At the MACE-MPA-0+D3(BJ) (machine-learned potential) level, ZnCd3Se4 (No. 121) (remark: doubtful: it relaxed to a cell whose proportions differ from the given one's by over 8%) shows a volume of 26 Å3/atom. According to DFT (r2SCAN), the (11-20) surface of In4AlP3Sb2 (R3m) (8.6 Å film) has an electron affinity (EA) of 3.9 eV. At the DFT-PBEsol level, the (110) surface of RuCo3Ni2 (Pmmm) (6.1 Å film) shows a magnetic moment per atom of 1.0 Bohr magnetons per atom. At the DFT-PBEsol level, TiGeSi (No. 15) shows an E_form of -0.6 eV per atom. At the DFT-PBEsol level, a neutral Cu-site vacancy in Ba2LaCu2TaO8 (No. 123) (28-atom cell) shows a density of electronic states g(E) within roughly 0.4 eV on either side of the Fermi level of 0.268 states/eV per atom. At the LAK level, a sheet of AlInTeSe (remark: doubtful) shows an electron affinity (EA) of 3.5 eV. Experimentally, undoped TiO2 (anatase, I41/amd) has a band gap of 3.2 eV. At the HSEsol level, a neutral Ti-site vacancy in anatase titanium dioxide (30-atom cell) shows a calculated maximum gap around the Fermi energy of 2.329 eV, a calculated gap between the highest occupied and lowest unoccupied levels of 0.000 eV, a net spin magnetisation per cell of 4 μ_B and a maximum local spin moment of 0.638 μ_B. At the DFT-PBEsol level, the (100) surface of Zr2SiGe (Pmn21) (5.7 Å film) shows an average nearest-neighbor distance ⟨dNN⟩ of 2.578 Å, a film thickness measured between the outermost atomic centers of 4.074 Å and a minimum interatomic distance of 2.459 Å. At the DFT-PBE level, a neutral O-site vacancy (site 4 of 5) in Y2GeSiO7 (No. 8) (33-atom cell, from the pure elements) (remark: doubtful: it includes the strain energy of another functional's geometry) shows a ΔEf of 3.6 eV. According to DFT-PBEsol, a (110) slab of ZrTiO4 (zirconium titanate) (No. 26) (10.7 Å film) has a specific surface energy of 0.5 J/m^2. According to rigid-ion Morse (force field), the (0001) surface of alpha-quartz GeO2 (P3221) (9.5 Å film) has a specific surface energy of 1.2 J/m^2. At the DFT-PBEsol level, CaZnCu4 (No. 187) shows an E_form of -0.1 eV per atom. At the WC level, a neutral N interstitial in Co3O4 (Fd-3m) (28-atom cell, Co-rich) (remark: doubtful: it includes the strain energy of another functional's geometry) shows a ΔEf of 2.6 eV. According to PBE+D3(BJ), Ta2TeSe2S (No. 156) has an E_form of -0.7 eV per atom. According to revTPSS, the SnPb2Mg3Se6 (010) surface (No. 12) (18.5 Å film) has an ionization potential (IP) of 4.0 eV. At the PET-OMat-S+D3(BJ) (machine-learned potential) level, a neutral Ga-on-Te antisite in In3GaTeSe3 (P3m1) (32-atom cell, from the pure elements) shows a ΔEf of 1.7 eV.